With r²SCAN, we obtain for Th2Ti2Sn2O3 (I4/mmm) a formation enthalpy of -2.25 eV/atom. With r2SCAN+U, we obtain for LiCoTiBr6 (C2) a formation enthalpy of -1.26 eV/atom. With HSE06, we obtain for CsNaS (Pnma) a formation enthalpy of -1.12 eV/atom. Calculations on trinickel aluminide (Ni3Al) (Fm-3m) with r²SCAN yield a formation enthalpy of -0.35 eV/atom. Measurements on Ni3Al (Pm-3m) find a formation enthalpy of -0.4198 eV/atom (solution calorimetry). Calculations on Rb4CuO4 (C2/m) with r²SCAN yield a formation enthalpy of -1.11 eV/atom. Calculations on (C2H4O)(Br2) (Cmcm) with r2SCAN+D4 yield a formation enthalpy of -0.15 eV/atom. With r2SCAN+U, we obtain for HgCoF5 (C2/c) a formation enthalpy of -1.90 eV/atom. Calculations on caesium tungstate (Cs2WO4) (Fd-3m) with r²SCAN yield a formation enthalpy of -2.30 eV/atom. Calculations on LiNbO3-type manganese metastannate with r²SCAN yield a formation enthalpy of -1.86 eV/atom. With r2SCAN+rVV10, we obtain for Ba4SbCl5 (Immm) a formation enthalpy of -2.54 eV/atom. With r2SCAN+D4, we obtain for PNH2Br3 (P1) a formation enthalpy of -0.29 eV/atom. Calculations on Hg3VS2F6 (C2/m) with r2SCAN+rVV10 yield a formation enthalpy of -1.86 eV/atom. Calculations on bismuth sulphide (Bi2S3) (Pnma) with r2SCAN+rVV10 yield a formation enthalpy of -0.40 eV/atom. Experimentally, it has a formation enthalpy of -143.1 kJ/mol (bismuthinite). With r²SCAN, we obtain for Fe4As (R-3m) a formation enthalpy of -0.01 eV/atom. With r2SCANh, we obtain for delafossite-type copper tantalum nitride a formation enthalpy of -0.72 eV/atom. Calculations on Li2SrTiO4 (I-42m) with r²SCAN yield a formation enthalpy of -2.92 eV/atom. With r²SCAN, we obtain for Mn3NiZnIn (P3m1) a formation enthalpy of -0.09 eV/atom. With r²SCAN, we obtain for CuMnF4 (P21/c) a formation enthalpy of -2.38 eV/atom. Calculations on cubic strontium hafnium oxide (Pm-3m) with r²SCAN yield a formation enthalpy of -3.66 eV/atom. Experiment gives SrHfO3 (Pnma) a formation enthalpy of -1784 kJ/mol (298 K, Kubaschewski's thermochemical tables). Calculations on RbPdAuCl4 (P-1) with r²SCAN yield a formation enthalpy of -1.03 eV/atom. Calculations on chalcopyrite ZnGeSb2 (I-42d) with r²SCAN yield a formation enthalpy of -0.06 eV/atom. With r2SCAN+rVV10, we obtain for BiMnSe2Br (C2/m) a formation enthalpy of -0.78 eV/atom. With r2SCAN+D4, we obtain for HgC2H6 (P21/c) a formation enthalpy of -0.04 eV/atom. With HSE06, we obtain for iron(IV) fluoride (FeF4) (I41md) a formation enthalpy of -2.06 eV/atom.